Simulation summary

CdZn3Se3Te [Imm2] was studied in Stillinger-Weber (force field), where its volume equals 25.4 Å³ per atom.

In$_{3}$S$_{4}$ [Fd$\bar{3}$m] was studied in HSE12s, where its volume equals 23.8 Å³ per atom. In experiments on it, the volume is 22.02 Å³/atom (diffraction).

Within DFT-r2SCAN, W$_{5}$Mo$_{7}$ [P2/m] ((001) biaxial strain, ε = +2%) is found to have a volume of 16.2 Å³ per atom.

HfMoZr$_{4}$N$_{6}$ [Pm] (-1.2% uniaxial strain parallel to [001]) was studied in MACE-MPA-0 (machine-learned potential), where its volume equals 11.8 Å³ per atom.

Mg$_{2}$GeO$_{4}$ [I4/mmm] was studied in MS0, where its volume equals 10.2 Å³ per atom. Measurements on Mg2GeO4 (Fd-3m) find a volume of 10.01 Å³/atom (diffraction).

Ni$_{7}$GaAs$_{2}$ [I4/mmm] was studied in SCAN, where its volume equals 12.1 Å³ per atom.

Within DFT-PBEsol, Rb3MnO4 [I-42m] is found to have a volume of 20.4 Å³ per atom.

Within DFT-PBEsol, RuCoNiCu$_{2}$Al$_{5}$ [Amm2] (-3.6% uniaxial strain parallel to [001]) is found to have a volume of 12.2 Å³ per atom.

C$_{10}$H$_{18}$Br$_{2}$N$_{4}$Te$_{2}$Sn [P$\bar{1}$] was studied in rVV10, where its volume equals 12.2 Å³ per atom.

Within MACE-MPA-0 (machine-learned potential), TaZnAl$_{2}$ [P4/mmm] is found to have a volume of 15.5 Å³ per atom.

Sc$_{4}$As$_{2}$Se$_{3}$ [C2/m] (+1.5% uniaxial strain parallel to [010]) was studied in MACE-MPA-0+D3(BJ) (machine-learned potential), where its volume equals 21.8 Å³ per atom.

Within DFT-r2SCAN, Ag$_{3}$AlGa$_{2}$S$_{6}$ [P31c] (+0.8% uniaxial strain parallel to [11$\bar{2}$0]) is found to have a volume of 18.7 Å³ per atom.

Within DFT-HSE06, ScPb$_{2}$TaO$_{6}$ [P4/mbm] (-1% uniaxial strain parallel to [100]) is found to have a volume of 13.3 Å³ per atom.

CdSnZnSe$_{3}$ [P3m1] was studied in PET-OMat-S (machine-learned potential), where its volume equals 23.6 Å³ per atom.

Within BLYP, HfMnIrSn [F$\bar{4}$3m] is found to have a volume of 17.2 Å³ per atom.

Cl [Cmce] was studied in HSE06+D3, where its volume equals 31.5 Å³ per atom. In experiments on Cl (Cmce), the volume is 28.86 Å³/atom (113 K, diffraction).

RuBi$_{2}$O$_{6}$ [C2/m] ((100) biaxial strain, ε = +0.8%) was studied in DFT-r2SCAN, where its volume equals 13.3 Å³ per atom.

Hf2PdN [Cmcm] (+2% uniaxial strain along [100]) was studied in MACE-MPA-0 (machine-learned potential), where its volume equals 15.0 Å³ per atom.

Fe$_{6}$AlSnC$_{2}$ [Fm$\bar{3}$m] was studied in DFT-PBEsol, where its volume equals 10.4 Å³ per atom.

Within PET-OMat-S (machine-learned potential), PtCuAl$_{6}$ [P4/mmm] (P = 3 GPa) is found to have a volume of 14.8 Å³ per atom.

Pt$_{2}$Cu [Fd$\bar{3}$m] was studied in PET-OMAD-S (machine-learned potential), where its volume equals 15.9 Å³ per atom.

Within DFT-r2SCAN, YLuSi$_{2}$ [Amm2] is found to have a volume of 20.8 Å³ per atom.

Within MACE-MPA-0 (machine-learned potential), ScCo$_{2}$Sn [P4/mmm] (P4/mmm chemical order, 67% hetero-pairs) is found to have a volume of 14.9 Å³ per atom. In experiments on ScCo2Sn (Fm-3m), the volume is 14.81 Å³/atom (diffraction).

Within DFT-r2SCAN, VW2AlC2 [P63/mmc] is found to have a volume of 11.8 Å³ per atom.